Calculated properties

| Formula | Symmetry | Case | lab value | Theory | Remark | Result |
|---|---|---|---|---|---|---|
| scheelite-type silver pertechnetate | I41/a, no. 88 | +2% uniaxial deformation along [001] | - | r²SCAN | - | mean transverse strain -0.805 % |
| magnesium zinc oxide MgZnO2 | Pmn21, no. 31 | - | MgZnO2 (alloy, P63mc): band gap = 4.5 eV (film) | PBEsol | - | calculated smallest direct gap 1.774 eV |
| NbMo2ReS8 | Imm2 | -1.5% biaxial strain in the (010) plane | - | PBE+D3(BJ) | - | volume 17.0 Å³ per atom |
| MnVNP | Cc | -0.8% biaxial strain in the (001) plane | - | LDA | - | volume 10.5 Å³ per atom |
| MgCd2O3 | P-3m1 | +2% biaxial strain in the (0001) plane, other dimensions held | - | MACE-MPA-0 (machine-learned potential) | - | energy relative to the unstrained cell 8.576 meV/atom; mean in-plane stress, positive in tension 5.378 GPa |
| titanium manganese oxide TiMn3O6 | R3, no. 146 | - | - | PET-OMat-S (machine-learned potential) | - | elastic constant C44 52.82 GPa; Poisson's ratio (Hill average) 0.317; longitudinal speed of sound in a polycrystal 7.081 km/s; transverse speed of sound in a polycrystal 3.663 km/s; elastic Debye temperature 548.6 K |
| Si5Ge3 | P-43m | - | - | LDA | - | lowest optical phonon at the zone centre (negative if imaginary) 95.02 cm⁻¹ |
| scandium indium yttrium nitride Sc2InYN4 | P2/m, no. 10 | - | - | PET-OMat-S (machine-learned potential) | - | volume 12.7 Å³ per atom |
| GaInBN3 | P3m1 | - | - | HSEsol | - | calculated band gap 1.83 eV |
| strontium lead titanium oxide SrPbTi2O6 | Cmcm, no. 63 | - | - | PBE | doubtful | electron effective mass 0.67 electron masses |
| WMoSe4 | Pmmn | -4.5% uniaxial strain along [001], other dimensions held | - | PET-OMAD-S+D3(BJ) (machine-learned potential) | - | energy relative to the unstrained cell 26.25 meV/atom; uniaxial stress, positive in tension -10.43 GPa |
| ScGaNb2O8 | C222 | - | - | r²SCAN | - | formation energy -2.95 eV per atom |
| hafnium titanium molybdenum nitride Hf2Ti3Mo3N8 | Pm, no. 6 | +1% uniaxial deformation along [001] | - | PET-MAD-S 1.6 (machine-learned potential) | - | volume 10.4 Å³ per atom |
| Cd4S2SeTe | Cm, no. 8 | - | - | Stillinger-Weber (force field) | - | volume 27.7 Å³ per atom |
| titanium monosilicide | Cmmm, no. 65 | -1.6% (010) biaxial strain | unstrained TiSi (orthorhombic, Pnma): density = 4.34 g/cm³ (printed as specific gravity) | PBEsol | - | lattice constant a 3.573 Å; lattice constant b 4.203 Å; lattice constant c 3.725 Å; density 4.509 g/cm³; mean distance to the nearest neighbour 2.581 Å; shortest distance from Si to its first shell of neighbours 2.581 Å |
| CuPt-ordered GaAlAs2 | R3m | - | - | SevenNet-0 (machine-learned potential) | - | bulk modulus 63 GPa |
| TiSSe | - | freestanding sheet, in-plane uniaxial ε = -2.4%, ⊥ shortest lattice translation | - | PBEsol | - | density of states within about 0.2 eV of the Fermi level 0.240 states/eV per atom; energy relative to the unstrained cell 4.561 meV/atom; uniaxial stress, positive in tension -1.719 N/m |
| titanium carbide | P-6m2, no. 187 | - | - | GFN1-xTB (tight binding) | - | energy relative to the rocksalt structure 334.6 meV/atom |
| scandium aluminate | R3c, no. 161 | - | ScAlO3 (Pnma): longitudinal speed of sound = 9.25 km/s (polycrystal, bulk density 4.15 g/cm3), transverse speed of sound = 4.86 km/s (polycrystal, bulk density 4.15 g/cm3) | rigid-ion Morse (force field) | - | elastic constant C44 95.62 GPa; Poisson's ratio (Hill average) 0.285; longitudinal speed of sound in a polycrystal 9.433 km/s; transverse speed of sound in a polycrystal 5.173 km/s; elastic Debye temperature 796.0 K |
| NbP | Fm-3m | - | - | PBEsol | - | density of states within about 0.2 eV of the Fermi level 0.718 states/eV per atom; energy relative to the I41md structure 415.4 meV/atom |
| NbYSe2Te2 | P-6m2, no. 187 | - | - | LDA | - | density of states within about 0.2 eV of the Fermi level 0.961 states/eV per atom |
| Ga4N3P | P-43m, no. 215 | - | - | PBEsol | - | formation energy -0.33 eV per atom |
| tetragonal indium monotelluride | - | shear strain of +2.25% between the [001] and [100] directions | - | PBEsol | - | energy relative to the unstrained cell 0.898 meV/atom; shear stress 0.418 GPa |
| titanium zirconium oxide TiZr3O8 | Pmmm, no. 47 | - | - | PBE0 | - | calculated smallest direct gap 4.109 eV |
| indium gallium phosphide InGaP2 | P3m1, no. 156 | - | - | PBEsol | - | volume 22.7 Å³ per atom |
| 1T-chromium ditelluride | - | - | saturation moment per atom = 0.7 μB (magnetisation) | rVV10 | - | magnetic moment 0.82 μB per atom |
| lithium gold tantalum chloride LiAuTaCl6 | R3, no. 146 | 1 GPa | - | rev-vdW-DF2 | - | change in volume -4.351 % |
| FeSbO4 | Cmmm | +1.2% uniaxial strain along [010] | - | HSE06 | - | magnetic moment 0.00 μB per atom |
| Mn2Ni2N | Cmmm | at 3 GPa | - | optB88-vdW | - | magnetic moment 1.21 μB per atom |
| zirconium ditelluride | P-3m1, no. 164 | at the lattice parameters of PtTe2 | - | PBE+D3(BJ) | - | mean distance to the nearest neighbour 2.772 Å; mean distance from the Zr site to its 6 nearest neighbours 2.772 Å |
| anatase-type tin dioxide | - | - | SnO2 (P42/mnm): electron mass = 0.3 m_e (density-of-states) | optB88-vdW | - | electron effective mass 0.18 electron masses |
| hafnium titanium carbide Hf2TiC3 | I4/mmm, no. 139 | - | - | PET-OMat-S (machine-learned potential) | without LO-TO splitting | highest zone-center phonon 700 cm⁻¹ |